{"compound": "NbMo₂WSe₈", "space_group": "Pmm2, No. 25", "method": "GFN1-xTB (tight binding)", "DOS within ~0.4 eV of EF [states/eV per atom]": 0.319, "Hill shear modulus [GPa]": 25.53, "Hill Young's modulus EH [GPa]": 65.32, "maximum zone-centre phonon frequency ω_max of the modelled cell [cm^-1]": 298.2, "energy relative to the composition-weighted average of NbMo₃Se₈ and NbW₃Se₈ in their Pmm2 forms [meV per atom]": -9.211, "Poisson's ratio νH in the Hill approximation": 0.279}
{"compound": "Ruddlesden-Popper Ba2PbO4", "space_group": "I4/mmm", "system": "(001) surface, 13.4 Å film", "method": "HSE06@PBE", "E_vac − E_CBM [eV]": 2.61}
{"compound": "ordered Sn₀.₅Si₀.₅O₂", "space_group": "C222₁, No. 20", "system": "In substituting for Si, 1 in every 4 substituted", "method": "HSE06", "theoretical largest gap near EF [eV]": 3.390, "theoretical energy separation between the highest filled and lowest empty states [eV]": 0.380, "net spin magnetization integrated over the cell [μB]": 1, "largest atomic spin magnetic moment [μB]": 0.342}
{"compound": "ordered Sn₀.₂₅Si₀.₇₅C", "space_group": "R3m, No. 160", "method": "PBE", "lowest optical phonon frequency at Γ (imaginary shown as negative) [cm^-1]": 113.2}
{"compound": "In2GaAl3N6", "space_group": "P3m1", "method": "r2SCAN", "cell length a [Å]": 3.252, "unit-cell parameter c [Å]": 16.02}
{"compound": "TaSnS2", "space_group": "P63/mmc", "system": "(11-20) surface, 4.9 Å film", "method": "r²SCAN+rVV10", "DOS within ~0.2 eV of EF [states/eV per atom]": 0.361}
{"compound": "ordered W₀.₅Mo₀.₅Si₂ (110) surface", "space_group": "Cmme, No. 67", "system": "d_slab = 7.8 Å", "method": "PBEsol", "electron work function [eV]": 4.87}
{"compound": "SrPd₂AsP", "space_group": "Fmm2, No. 42", "method": "SCAN", "cell volume per atom [Å3/atom]": 18.5}
{"compound": "BN", "system": "sheet", "method": "PBEsol", "average two-dimensional elastic modulus E2D [N/m]": 276.3}
{"compound": "breithauptite (nickel monoantimonide)", "space_group": "P6₃/mmc, No. 194", "system": "(101̄0) facet, d_slab = 6.8 Å", "method": "r2SCAN", "theoretical bandgap [eV]": 0.00}
{"compound": "Cu", "space_group": "Fm-3m", "system": "(111) surface, 8.4 Å film", "method": "r²SCAN+D3(BJ)", "DOS within ~0.2 eV of EF [states/eV per atom]": 0.328}
{"compound": "SrSi₂ (strontium disilicide)", "space_group": "P4₃32, No. 212", "system": "(001) facet, d_slab = 9.7 Å", "method": "HSE06", "theoretical bandgap [eV]": 0.00, "expt.": "bulk SrSi2 (P4332): band gap 0.04 eV (polycrystal, electrical transport)"}
{"compound": "Ti₃Se₂O₄", "space_group": "C2, No. 5", "system": "neutral vacant O site (site 2 of 3), periodic cell with 27 atoms", "method": "PBE", "avg. 1NN radial relaxation around the defect (+ outward, − inward) [Å]": -0.213, "displacement d_max of the most displaced host atom [Å]": 0.396}
{"compound": "AgBiSCl2", "space_group": "Cmcm", "system": "(100) surface, 4.0 Å film", "method": "PBE", "surface energy σ [J m⁻²]": 0.13}
{"compound": "orthorhombic lanthanum scandium oxide", "space_group": "Pnma, No. 62", "method": "r²SCAN+D3(BJ)", "cell volume per atom [Å3/atom]": 13.2, "expt.": "volume 13.31 Å³/atom (diffraction)"}
{"compound": "Zn₄TeSSe₂", "space_group": "Cm, No. 8", "method": "r2SCAN", "directionally averaged hole effective mass (harmonic mean) [m_0]": 0.287, "energy relative to the composition-weighted average of Zn₂SSe and Zn₂TeSe in their Cm forms [meV per atom]": 22.35}
{"compound": "ordered GaSe₀.₇₅S₀.₂₅", "space_group": "P3m1, No. 156", "system": "neutral S on the Se site (site 2 of 3), 32-atom cell, μi = μi(pure element)", "method": "PBE+D3(BJ)", "formation enthalpy [eV]": -0.33}
{"compound": "BiSbSTe₂", "space_group": "C2/m, No. 12", "system": "2D form, 2-layer", "method": "PBE+D3(BJ)", "E_vac − E_CBM [eV]": 4.42}
{"compound": "baddeleyite-type titanium(IV) oxide (100) surface", "system": "d_slab = 9.4 Å", "method": "rev-vdW-DF2", "E_vac − E_CBM [eV]": 5.53, "expt.": "TiO2 (rutile, P42/mnm): electron affinity 4 eV"}
{"compound": "ordered Ba₀.₅Ca₀.₅F₂", "space_group": "R3̄m, No. 166", "system": "Na substituting for Ba, 1 in every 4 substituted", "method": "PBE+D3(BJ)", "net spin magnetization integrated over the cell [μB]": 0.998, "largest atomic spin magnetic moment [μB]": 0.143}
{"compound": "Na₃Sc₃Ag₆As₄P₂", "space_group": "P321, No. 150", "method": "PBE", "cell volume per atom [Å3/atom]": 19.6}
{"compound": "beta-trisilicon tetranitride", "method": "revPBE+D3", "cell volume per atom [Å3/atom]": 10.6, "expt.": "volume 10.40 Å³/atom (295 K, diffraction)"}
{"compound": "SnMoS4", "space_group": "P-6m2", "system": "P substituting for S (next to 3 Mo), 1 in 16", "method": "LDA", "remark": "doubtful: it includes the strain energy of another functional's geometry", "energy of substitution [eV]": 1.30}
{"compound": "Al2PSb", "space_group": "Pm", "method": "PBE", "cell volume per atom [Å3/atom]": 25.1}